{"compound": "RuFeP4", "space_group": "P2/m, #10", "system": "+1% isotropic strain within the (001) plane", "method": "MACE-MPA-0 (machine-learned potential)", "cell volume per atom [Å³/atom]": 13.9}
{"compound": "SrPtCuZn", "space_group": "R3m, #160", "method": "PBEsol", "formation energy per atom [eV atom⁻¹]": -0.45}
{"compound": "diamond cubic Si", "space_group": "Fd-3m", "method": "GW (G0W0@PBE)", "calculated Eg^dir [eV]": 3.208, "experiment": "smallest direct gap 3.4 eV (298 K, at Γ)"}
{"compound": "LuFeSi", "space_group": "P4/nmm, #129", "method": "PET-OMat-S (machine-learned potential)", "formation energy per atom [eV atom⁻¹]": -0.64}
{"compound": "Hf3NbCN2", "space_group": "Imm2, #44", "method": "PET-OMAD-S (machine-learned potential)", "remark": "without LO-TO splitting", "top zone-centre optical mode [cm-1]": 607}
{"compound": "Mg3MoN4", "space_group": "Pmn2_1, #31", "method": "HSE06+BSE", "electron–hole binding energy of the lowest direct excitonic state [eV]": 0.847, "lowest dipole-allowed exciton energy [eV]": 3.828, "n_BSE(589 nm)": 2.423}
{"compound": "RhPdNi2Ga2", "space_group": "P4mm", "method": "PET-OMat-S (machine-learned potential)", "lowest ω_opt(Γ) (< 0 if imaginary) [cm-1]": 76.43}
{"compound": "TiFe4Ir", "space_group": "F-43m, #216", "system": "uniaxially strained by +2.4% along [001], zero transverse strain", "method": "PBEsol+DMFT", "maximum dynamically screened moment of a d shell in the paramagnetic state [μ_B]": 1.205, "largest instantaneous d-electron local moment [μ_B]": 2.097, "m*/m_band": 2.709}
{"compound": "Sr2Pb4O4BrCl3", "space_group": "P1", "system": "-3% biaxial strain in the (001) plane", "method": "r2SCAN+rVV10", "d_max from Cl to its first coordination shell [Å]": 2.891, "strain along the (001) plane normal [%]": 2.113}
{"compound": "YAu2Zn5", "space_group": "Immm", "method": "r2SCAN", "formation energy per atom [eV atom⁻¹]": -0.39}
{"compound": "NiTiO3", "space_group": "R32", "system": "-1.5% biaxial strain in the (0001) plane", "method": "PBEsol+DMFT", "remark": "not the ground state", "maximum dynamically screened moment of a d shell in the paramagnetic state [μ_B]": 1.841, "largest instantaneous d-electron local moment [μ_B]": 1.890}
{"compound": "Ta2WSiC4", "space_group": "P3m1, #156", "method": "LDA", "D(E) averaged from about 0.2 eV below to about 0.2 eV above EF [states/eV per atom]": 0.496}
{"compound": "ScGa2AlN4", "space_group": "Pm", "system": "+4.5% shear strain between [100] and [010]", "method": "PBEsol", "calculated bandgap energy [eV]": 2.66}
{"compound": "Li2HgGeS3Se", "space_group": "Cm", "method": "PBEsol", "B0 [GPa]": 41}
{"compound": "GeTiSe3", "space_group": "R-3", "method": "MS0", "D(E) averaged from about 0.2 eV below to about 0.2 eV above EF [states/eV per atom]": 0.532, "spin polarization P close to the Fermi level [%]": 92.20}
{"compound": "Lu (lutetium)", "space_group": "P6_3/mmc, #194", "system": "uniaxially strained by +1.5% along [11-20], zero transverse strain", "method": "PBEsol", "D(E) averaged from about 0.2 eV below to about 0.2 eV above EF [states/eV per atom]": 1.644, "average electron speed at the Fermi level [10⁵ m/s]": 3.049, "elastic strain energy [meV/atom]": 1.820, "uniaxial stress (tension positive) [GPa]": 1.426}
{"compound": "γ-CuTi-type TiAg", "method": "PBEsol", "formation energy per atom [eV atom⁻¹]": -0.08, "experiment": "formation enthalpy -3.199 kJ/mol (powder, direct synthesis calorimetry)"}
{"compound": "C10H14O4Pt", "space_group": "P-1, #2", "method": "rVV10", "calculated bandgap energy [eV]": 2.24}
{"compound": "SrCa2Cr3Ni3P6", "space_group": "F222, #22", "method": "LDA", "D(E) averaged from about 0.4 eV below to about 0.4 eV above EF [states/eV per atom]": 0.651}
{"compound": "HfWN2", "space_group": "P-6, #174", "system": "+1.6% isotropic strain within the (10-10) plane", "method": "WC", "D(E) averaged from about 0.4 eV below to about 0.4 eV above EF [states/eV per atom]": 0.183}
{"compound": "Co3GeSi", "space_group": "Cmcm, #63", "system": "-2.4% isotropic strain within the (001) plane", "method": "WC", "D(E) averaged from about 0.2 eV below to about 0.2 eV above EF [states/eV per atom]": 0.586, "spin polarization P close to the Fermi level [%]": -6.65, "maximum atom-resolved spin moment [μ_B]": 0.533}
{"compound": "AlB2-type manganese diboride", "method": "PBEsol+DMFT", "maximum dynamically screened moment of a d shell in the paramagnetic state [μ_B]": 1.826, "largest instantaneous d-electron local moment [μ_B]": 2.501}
{"compound": "Mg2Ni2Al", "space_group": "Immm", "method": "r2SCAN", "cell volume per atom [Å³/atom]": 15.1}
{"compound": "Cs2SnI6 (cesium hexaiodostannate(IV))", "space_group": "Fm-3m, #225", "method": "r2SCAN", "mass per unit volume [g/cm3]": 4.588, "average nearest-neighbor distance ⟨dNN⟩ [Å]": 3.174, "unit cell dimension a [Å]": 11.84, "average of the 6 shortest interatomic distances from the Sn site [Å]": 2.885, "experiment": "a = 11.628 Å (cubic, powder, 298 K, XRD Rietveld refinement)"}